* orthorhombic RuPtCuAl (space group Pmmm, No. 47): AM05 DOS near EF (about ±0.2 eV) 0.773 states/eV per atom, Fermi velocity averaged over the Fermi surface 3.101 10⁵ m/s
* MgCd2Se2Te (space group Imm2): N12 volume per atom 29.6 Å³ per atom
* rhombohedral Ba2LaTaS6 (space group R-3, No. 148): DSH calculated energy band gap 2.28 eV
* orthorhombic Y2PtCu (space group Amm2, No. 38): PET-OMat-S (machine-learned potential) (remark: without LO-TO splitting) maximum zone-center phonon frequency (no LO-TO splitting) 167 1/cm
* ScGaSe2O6F2 (space group Pm): r²SCAN conduction-band effective mass 0.75 mₑ
* orthorhombic PInO3 (space group Cmc2_1, No. 36): GGA-PBEsol modulus of rigidity (Hill average) 43.36 GPa, VRH Young's modulus 108.6 GPa, maximum phonon frequency at Γ (simulation cell) 1039 1/cm, Voigt-Reuss-Hill Poisson ratio ν_VRH 0.252, vL (polycrystal) 5.226 km/s, isotropic aggregate VS 3.010 km/s
* Cu3Au-type Pt3In, -0.8% biaxial strain in the (111) plane: HISS volume per atom 15.8 Å³ per atom [experiment: unstrained Pt3In (Pm-3m): volume 15.86 Å³/atom (diffraction)]
* KLiBe2Bi2 (space group P-3m1): GGA-PBEsol hole effective mass mh* harmonically averaged over directions 0.131 mₑ, elastic stiffness coefficient c11 90.82 GPa, elastic stiffness coefficient c12 20.70 GPa, elastic stiffness coefficient c13 11.44 GPa, elastic stiffness coefficient c33 46.57 GPa
* ScRh3B2 (space group P6/mmm), on the lattice of YRh3B2: HSE DOS near EF (about ±0.2 eV) 0.356 states/eV per atom
* chalcopyrite BeSiN2 (space group I-42d, No. 122), at 5 GPa: GGA-PBEsol (remark: without LO-TO splitting) maximum zone-center phonon frequency (no LO-TO splitting) 899 1/cm
* tetragonal Ti3ZnIn2 (space group P4/mmm, No. 123): PBEsol+DMFT maximum long-time d-shell magnetic moment in the paramagnetic phase 0.464 μB, largest instantaneous d-shell moment m_inst 1.750 μB, quasiparticle mass enhancement 1/Z 1.471
* monoclinic Zr3N4 (space group C2/m, No. 12): DFT-LDA ΔEf -1.93 eV atom⁻¹
* Nb2VCuAu (space group I4mm): r²SCAN mass per unit volume 10.54 g/cm3, average nearest-neighbor distance ⟨dNN⟩ 2.705 angstrom, mean bond length at the Au site for 14-fold coordination 2.930 angstrom, mean bond length at the Cu site for 14-fold coordination 2.898 angstrom
* SrPdH4 (space group Immm): GGA-PBEsol (remark: doubtful) conduction-band effective mass 0.44 mₑ
* orthorhombic ZrNbWPd (space group Immm, No. 71): HSE lowest optical phonon frequency at Γ (imaginary shown as negative) 54.50 1/cm
* cubic HfGe (space group Fm-3m, No. 225): r²SCAN elastic stiffness coefficient c44 36.27 GPa, Voigt-Reuss-Hill Poisson ratio ν_VRH 0.292, vL (polycrystal) 4.412 km/s, isotropic aggregate VS 2.393 km/s, Debye temperature from elastic constants 294.0 K
* orthorhombic Y2GeO5 (space group Cmc2_1, No. 36), +2% biaxial strain in the (001) plane: r²SCAN static dielectric constant 14.5
* orthorhombic Mg2Cd3S5 (space group Imm2, No. 44): r²SCAN calculated minimum vertical band gap 2.211 eV
* orthorhombic CoGe2 (space group Pnnm, No. 58): optPBE-vdW volume per atom 15.6 Å³ per atom
* Ti5Rh (space group P4/mmm): GGA-PBEsol room-temperature resistivity 66.2 μΩ-cm
* monoclinic InAlSe3 (space group Cc, No. 9): HSE calculated energy band gap 2.11 eV
* orthorhombic Ta2NbWRu2 (space group Cmmm, No. 65), at 5 GPa: r²SCAN volume per atom 15.8 Å³ per atom
* tetragonal Fr2NbSeICl4 (space group I4mm, No. 107): r²SCAN mass per unit volume 4.510 g/cm3, average nearest-neighbor distance ⟨dNN⟩ 2.789 angstrom, cell length a 7.838 angstrom, avg. NN distance (Cl) 2.411 angstrom, avg. NN distance (I) 3.136 angstrom
* orthorhombic NaSnI3 (space group Cmc2_1, No. 36): r2SCAN+rVV10 calculated minimum vertical band gap 2.440 eV
* monoclinic BaSrNb4O12 (space group P2/m, No. 10): BLYP (remark: doubtful: it includes the strain energy of another functional's geometry) alloy formation enthalpy from the Pbam parent compounds BaNb2O6 and SrNb2O6 3.970 meV per atom
* Na3LuF6 (space group R3): HSE calculated energy band gap 8.53 eV
* 1T-SnS2, +1.6% biaxial strain in the (10-10) plane, other dimensions held: DFT-LDA calculated energy band gap 1.03 eV [experiment: unstrained SnS2 (P-3m1): band gap 2.28 eV (single crystal, XPS and inverse photoemission)]
* MgNi2P2 (space group I4/mmm): GGA-PBEsol bulk modulus B0 147 GPa
* tetragonal AgAl4 (space group I4/m, No. 87): HSE DOS near EF (about ±0.2 eV) 0.290 states/eV per atom
* rhombohedral In3BP4 (space group R3m, No. 160): GGA-PBEsol DOS near EF (about ±0.2 eV) 0.035 states/eV per atom
* orthorhombic Zr4C3O (space group Cmmm, No. 65), on the lattice of Ti4C3O: r²SCAN room-temperature resistivity 8.7 μΩ-cm
* orthorhombic In2Ga3P3Te3 (space group Pmm2, No. 25): HSE (remark: doubtful) calculated energy band gap 0.20 eV